DFT results

At the DFT (PBEsol) level, In2GaAlAs4 (Pmm2) (-1.6% biaxial strain in the (100) plane) shows a calculated E_gap of 0.27 eV.
According to WC, tetragonal potassium hexabromostannate (+2% [100] uniaxial strain) has a calculated smallest direct gap of 1.426 eV.
At the SevenNet-0 (machine-learned potential) level, Ba2TiVO6 (P4/mmm) (+1% uniaxial strain along [001]) shows a total energy per atom referenced to zero strain of 0.531 meV per atom and a uniaxial stress (tension positive) of 1.090 GPa.
According to HSE06@PBE, hexagonal sodium antimonide (#194) has a calculated smallest direct gap of 1.032 eV. Measurements on it find a band gap of 1.1 eV (α).
At the rSCAN level, a 2D sheet of Bi₃SbS₆ (remark: doubtful) shows an IP of 6.41 eV.
According to DFT (PBEsol), KCo₂Zn₉ (#191) has an electronic density of states near the Fermi level (within about 0.4 eV) of 0.538 states/eV per atom.
According to EAM (force field), FeCoPt (P3m1) has a lowest optical-branch frequency at the BZ center (negative for an imaginary mode) of 75.57 cm-1.
According to DFT (PBEsol), Zn3InAlO6 (R3m) (-3.6% uniaxial strain along [1-100], other dimensions held) has a calculated smallest direct gap of 1.296 eV.
According to DFT (PBE), ordered HgSe₀.₅Te₀.₅ (#156) (with the lattice vectors of Cd₂SeTe) has a lowest optical-branch frequency at the BZ center (negative for an imaginary mode) of 16.40 cm-1.
At the HSE06@PBE level, ordered GaTe₀.₂₅Se₀.₇₅ (#156) shows a calculated E_gap of 1.08 eV.
At the DFT (PBE) level, In₅GaN₆ (#156) (-1% [0001] uniaxial strain) shows an average transverse strain of 0.271 %.
According to DFT (PBEsol), In₂AuSb (#216) has a lowest optical-branch frequency at the BZ center (negative for an imaginary mode) of 43.45 cm-1.
According to DFT (PBE), gamma-silicon nitride (#227) has a lowest optical-branch frequency at the BZ center (negative for an imaginary mode) of 304.6 cm-1, a mean high-frequency relative permittivity of 5.294, a directionally averaged long-wavelength refractive index of 2.301 and an optical birefringence (extraordinary minus ordinary) of 0.000. In experiments on Si3N4 (amorphous), the electronic permittivity is 4.2 and the refractive index is 2.05 (298 K).
At the DFT (r2SCAN) level, BaAlSn (P-6m2) (on the lattice of BaAlGe) shows an incompressibility of 73 GPa.
At the DFT (PBE) level, MnFeNi6 (P4/mmm) (+2.4% biaxial strain in the (001) plane) shows a magnetization M of 1.25 μB per atom.
According to r2SCAN+SOC, HfZrN (#65) has an electronic density of states near the Fermi level (within about 0.2 eV) of 0.412 states/eV per atom.
According to PET-MAD-S 1.6 (machine-learned potential), Zn₂As₃I (#15) has a mean atomic volume of 23.7 Å³/atom.
According to DFT (PBE), Ga₂Al₂NAs₃ (#160) has an E_form of -0.21 eV atom⁻¹.
At the DFT (PBE) level, MnCoGa₂ (#225) (remark: doubtful) shows a mean atomic volume of 13.1 Å³/atom. When MnCoGa2 (Fm-3m) is measured, the volume is 12.47 Å³/atom (diffraction).
According to DFT (LDA), a sheet of CdI2 (+1.6% biaxial strain in its plane) has an IP of 6.60 eV.
According to DFT (PBE), BiAl₃O₆ (#146) has a mass density of 6.221 g/cc, an average nearest-neighbor distance of 1.938 Å, a unit-cell edge length a of 5.132 Å, a c lattice constant of 13.55 Å and a ⟨dNN⟩ (Bi site, 6-fold coordination) of 2.394 Å.
At the r2SCAN+D3(BJ) level, tin diselenide (SnSe₂) (#72) (+0.5% [100] uniaxial strain) shows a longest Se–X distance (X = first-shell neighbor) of 2.553 Å.
At the DFT (PBEsol) level, lanthanum tantalate (LaTaO₄) (#4) shows an E_form of -3.21 eV atom⁻¹.
At the GFN1-xTB (tight binding) level, WMoS3Se (P3m1) (+2% biaxial strain in the (0001) plane) shows a mean atomic volume of 18.3 Å³/atom.
According to r2SCAN+D3(BJ)-ATM+SOC, a 2D sheet of WReS₂Se₂ (remark: doubtful: it includes the strain energy of another functional's geometry) has an E_form of -0.46 eV atom⁻¹.
At the DFT (PBE) level, La₂NiIn₅Ga₅ (#119) ((001)-plane biaxial strain: +0.8%) shows a mean atomic volume of 24.1 Å³/atom.
According to DFT (PBE), CdZnGeO₄ (#51) has a Voigt–Reuss–Hill shear modulus of 54.78 GPa, an isotropic Young's modulus in the Voigt–Reuss–Hill (VRH) scheme of 145.5 GPa, a ν (Hill average) of 0.328, a longitudinal wave velocity of the polycrystalline aggregate of 5.907 km/s and an aggregate shear-wave velocity VS of 2.989 km/s.
At the LAK level, GaAlNAs (#156) shows an electronic density of states near the Fermi level (within about 0.2 eV) of 0.056 states/eV per atom.
At the DFT (PBEsol) level, a 2D sheet of SnPtS₂Se₂ (uniaxial strain of +0.5% in the sheet plane, transverse to the shortest primitive vector) shows an effective mass of electrons of 0.46 mₑ.
At the PET-OMAD-S (machine-learned potential) level, Ag₂PbSnTe₄ (#82) shows a mean atomic volume of 35.7 Å³/atom.
According to HSE06@PBE, LaYTa₂O₈ (#5) ((100)-plane biaxial strain: -2.4%) has a calculated E_gap of 5.88 eV.
At the revTPSS level, Sn₂Si₄CGe₅ (#1) (remark: doubtful: it includes the strain energy of another functional's geometry) shows an E_form of 0.15 eV atom⁻¹.